Computed values

Calculations on K3NaAu2Sb2 (space group Pm) with r²SCAN yield a formation energy per atom of -0.59 eV per atom.
Calculations on TiV2NiSi2 (space group R-3m) (-3% biaxial strain in the (0001) plane) with GGA-PBEsol (remark: doubtful: the average over energy may be far from the value at the Fermi level itself, and can even change the other way) yield a DOS within ~0.2 eV of EF of 1.053 states/eV per atom.
With PET-OMat-S+D3(BJ) (machine-learned potential), we obtain for As4S5 (space group P21/m) a mean atomic volume of 24.4 Å³/atom. Experimentally, it has a volume of 25.16 Å³/atom (diffraction).
With HSE, we obtain for BeMgSi₂As₄ (space group #82) (under biaxial strain of -3% in the (001) plane, other dimensions fixed) (remark: doubtful) an average electron effective mass of 0.33 m0.
With r²SCAN, we obtain for CaHF (space group #93) a mean atomic volume of 13.4 Å³/atom.
Calculations on NiWO4 (space group P2/c) (spins 90° spiral) with HSE yield a total magnetic moment per atom of 0.00 μ_B/atom.
With SevenNet-l3i5 (machine-learned potential), we obtain for TiPbAs₂O₈ (space group #12) (+1.5% biaxial strain parallel to (010)) a mean atomic volume of 15.1 Å³/atom.
With GGA-PBEsol, we obtain for AuIr₂Zr (space group #123) (uniaxial [001] strain of +2%) a mean atomic volume of 16.0 Å³/atom.
With LDA, we obtain for InCu₂AgAu₂ (space group #156) (remark: doubtful: it includes the strain energy of another functional's geometry) a formation energy per atom of 0.01 eV per atom.
Calculations on CdGeP₂ (space group #115) with RPA@r2SCAN yield a formation energy per atom of -0.07 eV per atom. When CdGeP2 (I-42d) is measured, the formation enthalpy is -97.2 kJ/mol.
With GGA-PBEsol, we obtain for Sn₂CsBr₅ (space group #140) (uniaxially strained by +3% along [110], zero transverse strain) (remark: doubtful) an average electron effective mass of 0.40 m0.
Calculations on Sn₃Cu₇Co₂ (space group #44) with GGA-PBEsol yield a total magnetic moment per atom of 0.05 μ_B/atom.
Calculations on ordered Mg₀.₅Cd₀.₅Ag (space group #123) with HSE (remark: doubtful) yield an avg. Fermi velocity vF of 12.65 10⁵ m/s.
Calculations on Ga₄AgPd₃Ca₂ (space group #115) with PET-OMAD-S (machine-learned potential) yield a lowest zone-center optical phonon frequency (negative if imaginary) of 47.93 cm⁻¹.
With GGA-PBEsol, we obtain for PbCsGeO₃F (space group #187) a calculated energy band gap of 2.98 eV.
Calculations on K2FeSe2 (space group Ibam) with HSE yield a mean atomic volume of 29.4 Å³/atom.
Calculations on TaRu2Al5 (space group I4/mmm) with HSE yield a calculated energy band gap of 0.00 eV.
With PBEsol+D3(BJ), we obtain for ZnCsP (space group #187) an average electron effective mass of 0.34 m0.
Calculations on AlZnZr₂ (space group #123) with SOGGA yield a C13 of 94.25 GPa, a C33 of 153.0 GPa, a C44 of 94.91 GPa, a VRH Poisson's ratio of 0.312, a vL (polycrystal) of 5.312 km/s and a vt (polycrystal) of 2.775 km/s.
Calculations on MgBePb4S6 (space group Cm) with HSE yield a formation energy per atom of -0.74 eV per atom.
Calculations on ordered In₀.₇₅Al₀.₂₅Sb (space group #10) ([100], [010] shear strain component = +2.4%) with OFR2 yield a DOS within ~0.2 eV of EF of 0.607 states/eV per atom.
Calculations on C₁₀CdMn₂O₁₀ (space group #2) with CAM-B3LYP yield a calculated energy band gap of 6.95 eV.
Calculations on SnZnGePAs (space group #1) (+1% biaxial strain parallel to (001)) with GGA-PBEsol (remark: doubtful: the gap is so narrow that the bands may be crossed or inverted) yield a calculated energy band gap of 0.06 eV.
With LDA+U, we obtain for Ta₂NiCl₁₂ (space group #2) a largest local magnetic moment (spin contribution) of 1.619 Bohr magnetons.
With r²SCAN, we obtain for Cs3Na6SbAs2O12 (space group I222) (remark: doubtful) a hole conductivity effective mass (directional harmonic mean) of 2.280 m0.
Calculations on W₇Ti (space group #123) with BEEF-vdW yield a DOS within ~0.2 eV of EF of 0.396 states/eV per atom.
With r²SCAN, we obtain for Ga₄Pd₃RuSr₂ (space group #115) a mean atomic volume of 19.7 Å³/atom.
With r²SCAN, we obtain for NiIr₈ (space group #139) (under 5 GPa pressure) a mean atomic volume of 13.8 Å³/atom.
Calculations on Al₃Sr₃Si₂SbO₁₄ (space group #150) (-0.75% biaxial strain parallel to (0001)) with GGA-PBEsol yield a mean atomic volume of 12.6 Å³/atom.
Calculations on Ca4ZnO5 (space group I4) (+1% biaxial strain in the (001) plane) with GGA-PBEsol yield a mean atomic volume of 13.0 Å³/atom.
Calculations on ZrMgF₆ (space group #123) (P4/mmm-type order, 33% pairs of dissimilar atoms) with HSE yield a density of 2.832 g/cm^3 and an average distance from each atom to its closest neighbor of 1.988 Å.
Calculations on InF3 (space group R-3c) with LDA yield an average electron effective mass of 0.69 m0.